DFT results

Calculations on trigonal ZrTiMo in #156 with DFT (r2SCAN) (remark: without LO-TO splitting) yield a highest optical phonon frequency at Γ of 215 cm^-1. With SevenNet-l3i5 (machine-learned potential), we obtain for cubic YPd7 in #225 a bulk modulus B of 155 GPa. With PET-OMat-S (machine-learned potential), we obtain for rhombohedral ScIn2AlN4 in #166 a wavenumber of the lowest-lying optical phonon at the Brillouin zone centre (negative if imaginary) of 89.22 cm^-1. With HSE06+D3, we obtain for monoclinic B2BrI5 in #6 (under 6 GPa pressure) (remark: without LO-TO splitting) a highest optical phonon frequency at Γ of 792 cm^-1. Calculations on orthorhombic LaCuAlGa2 in #42 with hybrid DFT (HSE06) yield a calculated E_gap of 0.00 eV. With DSH, we obtain for CaBi2O6 in P-31m (-0.5% biaxial strain in the (0001) plane) a calculated smallest valence-to-conduction band gap at the same k-point of 4.390 eV. With DFT (LDA), we obtain for rhombohedral La2Rh in #166 ((0001) plane strained biaxially by -0.8%) (remark: doubtful: it relaxed to a cell whose proportions differ from the given one's by over 8%) an atomic volume of 28.1 Å3/atom. With DFT (LDA), we obtain for A15 V3Ga in Pm-3n (-1.5% biaxial strain in the (001) plane) a N(E) within ~0.2 eV of EF of 1.581 states/eV per atom, a ΔE vs. the undeformed cell of 1.835 meV per atom and a mean in-plane stress σ∥ (positive = tensile) of -2.019 GPa. Calculations on rhombohedral Li2Zn3Al in #166 with r2SCAN+D3(BJ) yield an atomic volume of 15.4 Å3/atom. Calculations on tetragonal Au2ZnGeTe4 in #82 (keeping the Ag2ZnGeTe4 lattice) with DFT (r2SCAN) (remark: without LO-TO splitting) yield a highest optical phonon frequency at Γ of 200 cm^-1. Calculations on In2Te in R-3m (at 4 GPa) with DFT-PBEsol yield a N(E) within ~0.2 eV of EF of 0.338 states/eV per atom. With OFR2, we obtain for Zr6NiGa2 in P-62m (at 6 GPa) a N(E) within ~0.2 eV of EF of 1.058 states/eV per atom. Calculations on CaZnSbH in R-3m with DFT-PBEsol yield a calculated E_gap of 0.43 eV. With MACE-MPA-0 (machine-learned potential), we obtain for monoclinic GeSnSSe in #8 a GH of 7.78 GPa, a VRH-averaged elastic modulus E of 20.09 GPa, an isotropic Poisson ratio (VRH) of 0.292, a longitudinal wave speed cL in a polycrystal of 2.351 km/s, an isotropic aggregate VS of 1.274 km/s and a θD from the mean sound velocity of 142.5 K. Calculations on rhombohedral BaSrAuGe in #160 with hybrid DFT (HSE06) yield a formation enthalpy of -0.59 eV atom⁻¹. Calculations on YSc2GaN in P4/mmm with DFT (r2SCAN) yield an atomic volume of 18.2 Å3/atom. With rev-vdW-DF2, we obtain for rhombohedral TaNTe in #166 a N(E) within ~0.2 eV of EF of 0.306 states/eV per atom. With DFT-PBEsol, we obtain for rhombohedral NiAlPSe in #160 a formation enthalpy of -0.33 eV atom⁻¹. Calculations on orthorhombic LaHg3Si in #42 with DFT (r2SCAN) yield an atomic volume of 23.7 Å3/atom. Calculations on monoclinic AgHg2LuSe2S2 in #8 with DFT (r2SCAN) yield a me* of 0.11 m_0. Calculations on rhombohedral PbSnTe2 in #160 (under uniaxial strain of -2.4% in the [1-100] direction) with DFT (LDA) (remark: without LO-TO splitting) yield a highest optical phonon frequency at Γ of 142 cm^-1. Experimentally, unstrained Pb0.5Sn0.5Te (alloy, cubic rocksalt, Fm-3m) has a highest zone-centre phonon of 41.13 cm⁻¹ (300 K, inelastic neutron scattering). With DFT-PBEsol, we obtain for trigonal Sn3Ge2Si3 in #156 a N(E) within ~0.2 eV of EF of 0.185 states/eV per atom, a GH of 28.09 GPa, a VRH-averaged elastic modulus E of 72.75 GPa, an elastic tensor component C11 of 90.43 GPa, an elastic tensor component C12 of 43.19 GPa and an elastic tensor component C13 of 35.33 GPa. With PET-MAD-S 1.6 (machine-learned potential), we obtain for TaNbCuAl3 in R3m (+1% uniaxial strain along [1-100]) (remark: without LO-TO splitting) a highest optical phonon frequency at Γ of 535 cm^-1. With AM05, we obtain for tetragonal W8SiGe3 in #89 a formation enthalpy of 0.14 eV atom⁻¹.